We ran HSE06@PBE on MgZnF4 (space group Cmmm) and found that its calculated minimum direct band gap is 7.372 eV.
We ran PET-OMat-S (machine-learned potential) on Cs2PbSnI3Cl3 (space group Pmmm) and found that its θD^el is 128.8 K.
We ran DFT-PBEsol on B2SbAs (space group P-4m2) and found that its mass density is 5.775 g/cc, its nearest-neighbor distance averaged over all atoms is 2.141 Å, its mean interatomic distance between antimony and its 4 nearest neighbouring atoms is 2.228 Å and its mean interatomic distance between arsenic and its 4 nearest neighbouring atoms is 2.112 Å.
We ran DFT-PBEsol on a Ga-for-Sc substitution in YScIn2N4 (space group R-3m) (1 in 4) and found that its energy of substitution is 4.33 eV.
When MgZnSiO4 (space group C2/m) is calculated with DFT (LDA), the calculated bandgap energy is 3.33 eV.
When a (11-20) slab of CoCu (space group R-3m) (7.5 Å film) is calculated with DFT-PBE, the calculated bandgap energy is 0.00 eV.
We ran PET-MAD-S 1.6 (machine-learned potential) on a neutral missing Sc atom in ScNbC2 (space group R-3m) (under +1% of biaxial strain in the (0001) plane ({111} on the underlying cubic axes), 28-atom cell, from the pure elements) and found that its formation energy E_f is 7.76 eV.
When the (11-20) surface of In2Al3As5 (space group R3m) (6.2 Å film) is calculated with DFT-PBEsol, the IP is 5.22 eV.
When a (0 1 0) slab of Ti3Cu2Al (space group Pmmn) (12.5 Å film) is calculated with DFT (LDA), the nearest-neighbor distance averaged over all atoms is 2.543 Å, the film thickness (nucleus to nucleus) is 11.20 Å and the minimum interatomic distance is 2.424 Å.
We ran DFT-PBEsol on an O-for-N substitution (site 2 of 2) in Hf5ZrN6 (space group C2/m) (5.56% O) and found that its near-Fermi-level density of states (DOS, window half-width ≈ 0.4 eV) is 0.310 states/eV per atom.
When NbSnO4 (space group P-4m2) is calculated with DFT-PBEsol, the calculated bandgap energy is 0.00 eV.
We ran DFT-PBE on a (1 0 0) slab of HfWO4 (space group Pmn21) (6.1 Å film) and found that its nearest-neighbor distance averaged over all atoms is 1.929 Å, its film thickness (nucleus to nucleus) is 5.033 Å and its minimum interatomic distance is 1.868 Å.
When Ta4NbC5 (space group C2/m) is calculated with PET-OMAD-S (machine-learned potential) (remark: without LO-TO splitting), the maximum zone-center phonon frequency (no LO-TO splitting) is 671 cm-1.
We ran DFT (LDA) on SnGeO4 (space group Immm) (remark: doubtful: it includes the strain energy of another functional's geometry) and found that its enthalpy of formation is -1.85 eV per atom.
We ran HSE03 on a free-standing 2D crystal of In8Se5S3 and found that its electron affinity χ is 4.30 eV.
When the neutral H interstitial in TaMoSe2Te2 (space group P3m1) (24-atom cell) is calculated with SCAN, the near-Fermi-level density of states (DOS, window half-width ≈ 0.4 eV) is 0.269 states/eV per atom.
Experiment gives CoAl (Pm-3m) a bulk modulus of 162 GPa (CsCl type). We ran DFT (LDA) on beta-CoAl and found that its compression modulus is 208 GPa.
When a slab cut parallel to the (0001) plane of Li3Bi (about 8 Å thick, with K for the outermost Li) is calculated with HSE03 (remark: doubtful: this k-mesh is coarse for a metal), the vacuum work function is 1.68 eV.
When a Si-for-P substitution (site 6 of 6) in In2Ga3AlP6 (space group Cm) (16.7% Si) is calculated with DFT-PBEsol (remark: doubtful), the calculated largest energy gap near the Fermi level is 0.420 eV.
When SrCaSn2O6 (space group Fm-3m) is calculated with rigid-ion Morse (force field), the θD^el is 562.0 K.
We ran DFT (r2SCAN) on a (1 0 0) slab of WTiO4 (space group Imm2) (4.0 Å film) and found that its vacuum work function is 3.72 eV.
When a neutral N interstitial in LiSrN (space group P42/mmc) (24-atom cell, from the pure elements) is calculated with PET-OMat-S (machine-learned potential), the formation energy E_f is 0.46 eV.
When Sn3SiGe2C6 (space group Cm) is calculated with HSE06@PBE, the calculated bandgap energy is 1.92 eV.
We ran DFT-PBEsol on the (10-10) surface of wurtzite InN (space group P63mc) (9.2 Å film) and found that its nearest-neighbor distance averaged over all atoms is 2.089 Å, its film thickness (nucleus to nucleus) is 7.158 Å and its minimum interatomic distance is 2.035 Å.
We ran DFT (r2SCAN) on the (11-20) surface of hexagonal diamond Si (space group P63/mmc) (11.5 Å film, hydrogen-capped) and found that its electron affinity χ is 3.39 eV.
We ran PBE+D3(BJ) on a free-standing 2D crystal of Sn5GeSi6P12 (remark: doubtful) and found that its IP is 5.54 eV.
When Cd10Hg2SeSTe10 (space group P1) is calculated with rSCAN (remark: doubtful: it includes the strain energy of another functional's geometry), the enthalpy of formation is -0.51 eV per atom.
When a neutral missing Cr atom in TiCrC2 (space group R-3m) (28-atom cell) is calculated with DFT-PBE (remark: doubtful: the average over energy may be far from the value at the Fermi level itself, and can even change the other way), the near-Fermi-level density of states (DOS, window half-width ≈ 0.4 eV) is 0.497 states/eV per atom.
As measured, bulk ZrSSe (alloy, P-3m1) has a band gap of 1.32 eV (optical absorption). When a free-standing 2D crystal of ZrSSe (space group P3m1) (5 layers) is calculated with HSE06@PBE, the calculated bandgap energy is 1.28 eV.
When a (0 0 1) slab of rock-salt LiCl (space group Fm-3m) (12.7 Å film) is calculated with DFT (LDA), the IP is 7.18 eV.
When Bi2Sb2Te5Se (space group Cm) is calculated with MACE-MPA-0 (machine-learned potential), the lowest optical phonon frequency at Γ (imaginary shown as negative) is 37.76 cm-1.
When a (0 0 1) slab of AuTeI (space group P21/c) (10.7 Å film) is calculated with PET-OMat-S (machine-learned potential), the γ_surf is 0.08 J m⁻².